Simulation summary

Task: estimate the AM05 result for AuAlSbCl in R3m, No. 160 (at p = 1.5 GPa).
Answer: mean atomic volume 23 Å^3/atom

Q: What does PBEsol give for NiAuCu2In2 in P3m1, No. 156?
A: The mean atomic volume is 15 Å^3/atom.

Q: What does MACE-MPA-0 (machine-learned potential) give for PdSi in F-43m (at 12 GPa)?
A: The mean atomic volume is 18 Å^3/atom.
Experiment gives PdSi (Pnma) at ambient pressure a volume of 14.65 Å³/atom (diffraction).

Q: What does PBEsol give for BC8 silicon?
A: The mean atomic volume is 18 Å^3/atom.
Measurements on it find a volume of 18.26 Å³/atom (diffraction).

Q: What does LDA give for ordered In0.5Ga0.5N in P-4m2, No. 115?
A: The mean atomic volume is 13 Å^3/atom.

Q: What does PBE+D3(BJ) give for Ti2NbMoS8 in P3m1, No. 156?
A: The mean atomic volume is 18 Å^3/atom.

Task: estimate the PBEsol result for TiMoN2 in P-3m1, No. 164.
Answer: mean atomic volume 10 Å^3/atom

Q: What does PET-OMAD-S (machine-learned potential) give for BiGaO3 in R3c, No. 161 (-1.5% (0001) biaxial strain)?
A: The mean atomic volume is 12 Å^3/atom.

Q: What does PET-OMAD-S (machine-learned potential) give for InGa4AlP6 in Cm?
A: The mean atomic volume is 21 Å^3/atom.

Task: estimate the rigid-ion Morse (force field) result for nickel oxide (NiO) in R-3m, No. 166.
Answer: mean atomic volume 9 Å^3/atom
When NiO (Fm-3m) is measured, the volume is 9.12 Å³/atom (diffraction).

Task: estimate the PBEsol result for Ge2SeTe in R-3m.
Answer: mean atomic volume 23 Å^3/atom

Q: What does PBE give for CrMn4Co10Ga5 in R-3m, No. 166?
A: The mean atomic volume is 12 Å^3/atom.

Task: estimate the rev-vdW-DF2 result for Al2Ga3N3As2 in R3m, No. 160.
Answer: mean atomic volume 16 Å^3/atom

Task: estimate the GFN1-xTB (tight binding) result for In2Ga3N5 in R3m (-3.6% biaxial strain in the (0001) plane).
Answer: mean atomic volume 14 Å^3/atom

Q: What does EAM (force field) give for copper (Cu) in I4/mmm, No. 139?
A: The mean atomic volume is 12 Å^3/atom.
Experimentally, Cu (Fm-3m) has a volume of 11.83 Å³/atom (diffraction).

Q: What does PBE give for Ga3PAs2 in P3m1, No. 156?
A: The mean atomic volume is 23 Å^3/atom.